| crystal | space group | case | experiment | functional | result |
|---|---|---|---|---|---|
| Cs$_8$F$_{48}$SbTa$_7$ | R$\bar{3}$, rhombohedral | - | - | r²SCAN | volume per atom 19 Å³/atom |
| B$_2$GeSc$_2$ | P$\bar{6}$m2, hexagonal | - | - | GGA-PBEsol | logarithmic average phonon frequency ω$_{log}$ 12.0 meV; London penetration depth λ$_L$ in the clean limit 54 nm; intrinsic coherence length ξ$_0$ 84 nm; relative spread of the superconducting gap Δ$_k$ across the Fermi surface 157 %; λ × mean-squared phonon energy 659 meV² |
| ScZr | Pmmn, orthorhombic | - | - | r²SCAN | ΔH$_f$ 0.0 eV per atom |
| LiAuSn | Pnma | - | LiAuSn (P63/mmc): volume = 19.01 Å³/atom (diffraction) | a learned potential, at 300 K with vibrations, on a structure that the potential relaxed and DFT didn't | volume at 300 K from a machine-learned potential including vibrational effects 18.87 Å³/atom |
| NaCaSb | F-43m | temperature: 300 | - | Boltzmann equation in r2SCAN | average lattice thermal conductivity at 300 K (r2SCAN) 5.4 W/m·K; lattice thermal conductivity along the least conductive direction at 300 K (BTE, r2SCAN) 5.39 W/m·K; max/min LTC anisotropy at 300 K (DFT-r2SCAN + BTE) 1.00; mean relative spectral width of the phonon modes at 300 K from Boltzmann transport theory at the r²SCAN level 1.3 %; ratio of coherence conductivity κ$_c$ to total lattice thermal conductivity κ$_L$ at 300 K (BTE with the r2SCAN functional) 2 % |
| IrPb$_2$Zr$_6$ | P$\bar{6}$2m, hexagonal | - | - | derived from r2SCAN and from Eliashberg theory (on PBEsol's linear response) | B$_c$(0 K) 49 mT |
| CsTlP2Se6 | Imm2 | element: Tl | - | a learned potential, harmonic, on a structure that the potential relaxed and DFT didn't | lowest zone-center optical phonon frequency (MLIP, imaginary shown as negative) 21 1/cm; highest Γ-point phonon frequency without LO-TO splitting (machine-learning potential) 507 1/cm; lowest phonon frequency at cell-doubling wavevectors from a machine-learning potential (negative if imaginary) -8 1/cm; MLIP maximum phonon frequency 518 1/cm |
| PbTiF6 | R-3m | - | - | r2SCAN, of the electrons alone, at long wavelengths | index of refraction (n) 1.760; refractive index anisotropy (Δn) 0.054 |
| Ag2SeO4 | P31m | - | - | HSE | calculated E$_{gap}$ 2.4 eV |
| As$_6$Mg$_7$Sr$_2$ | P$\bar{3}$m1, trigonal | - | - | r2SCAN+rVV10 | volume per atom 24 Å³/atom |
| Cs2LiScCl6 | Fm-3m | - | - | r2SCAN, of the electrons alone, at long wavelengths | refractive index anisotropy (Δn) 0.000; index of refraction (n) 1.741 |
| Ga$_2$H$_4$N$_2$Te$_5$ | P1, triclinic | - | - | HSE06 with spin-orbit coupling | HSE06+SOC band gap indirectness (E$_{dir}$ − E$_g$) 0.06 eV; HSE06 VBM valley splitting 163 meV |
| LiAlAs2O7 | C2 | - | - | HSE | net magnetic moment μ 0.0 μ_B/atom |
| Ba2TiTaS6 | P-3m1 | element: Ti | - | PBEsol+U+V | average linear-response Hubbard U 5.67 eV; mean linear-response V (metal–ligand) 0.62 eV |
| CrHo$_2$O$_6$ | C2/c, monoclinic | - | - | r²SCAN | ΔH$_f$ -3.0 eV per atom |
| rock-salt SnSb | Fm-3m | wavelength: 633, thickness: 10 | - | GGA-PBE | minimum plasma frequency over polarization directions 8.67 eV; width of the transparency window above the lowest plasmon 0.00 eV; reflectivity at 633 nm 88 %; −ε$_1$/ε$_2$ at 633 nm 2.29; lightness index L* 95; a* (CIE 1976 L*a*b*) 0.00 |
| K3Na3O2NI5 | Cm | - | - | a learned potential, on a structure that the potential relaxed and DFT didn't | mean atomic volume of the structure optimised with a machine-learned potential and not with DFT 31.33 Å³/atom; MLIP formation energy (MLIP-relaxed structure, no DFT relaxation) -1.394 eV per atom; MLP-predicted formation energy with respect to competing phases for a structure relaxed by the MLP only, without DFT 66 meV per atom |
| Ga$_6$Ge$_2$S$_3$Si | P3m1, trigonal | - | - | r²SCAN | net magnetic moment μ 0.0 μ_B/atom |
| Th2NiC2 | I4/mmm | - | - | r²SCAN | volume per atom 17 Å³/atom |
| GaHf$_3$Ni$_3$ | Cmcm, orthorhombic | - | - | r2SCAN+rVV10 | calculated E$_{gap}$ 0.0 eV |
| AlC$_2$SiTi$_4$ | P$\bar{6}$m2, hexagonal | wavelength: 532, thickness: 10 | - | PBEsol, from the optical spectrum | intraband plasma energy ħω_p 3.49 eV |
| CsO$_3$Ta | P4/nmm, tetragonal | - | - | r²SCAN | lowest optic-mode frequency ω$_{opt}$,min -84 1/cm |
| AsNaS$_2$ | Fdd2, orthorhombic | - | - | GGA-PBEsol | ΔH$_f$ -0.6 eV per atom |
| Ac$_2$Cl$_2$Sn | P$\bar{3}$m1, trigonal | - | - | r2SCAN+rVV10 | net magnetic moment μ 0.0 μ_B/atom |